At the DFT (LDA) level, monoclinic ZrO2 shows a calculated VBM–CBM gap of 3.46 eV. Measurements on it find a band gap of 5.5 eV.